formula & space group & functional & volume [Å³/atom] & expt. \\
\hline
Sc3Tc & P63/mmc & DFT-r2SCAN & 19.9 & - \\
tetragonal CeMn₂Si₂ & I4/mmm, tetragonal & DFT-r2SCAN & 17.8 & - \\
Ruddlesden–Popper Sr$_{3}$Sn$_{2}$O$_{7}$ & Cmc2$_{1}$ & r2SCANh & 14.1 & Sr3Sn2O7 (Cmcm): volume 14.12 Å³/atom (diffraction) \\
In$_{5}$S$_{7}$ & C2/m & DFT-r2SCAN & 22.9 & - \\